DFT results

HISS run on GaZnLa (#46), cell parameters taken from LaZnAl finished: calculated bandgap = 0.00 eV
PBEsol+SOC run on CuLaOS (#129) finished: calculated bandgap = 1.56 eV [measured: optical gap = 3.1 eV (reflectivity)]
r2SCAN+D3(BJ)-ATM+SOC run on Ga2Rh4Ba2AsP (#38) finished: calculated bandgap = 0.00 eV
sX-LDA run on Ga2SeTe2 (#9), (010) in-plane biaxial strain of -0.5% finished: calculated bandgap = 1.67 eV [measured: unstrained Ga2SeTe2 (defect zincblende with ordered vacancy planes, F-43m): band gap = 1.22 eV (optical transmission and reflectance)]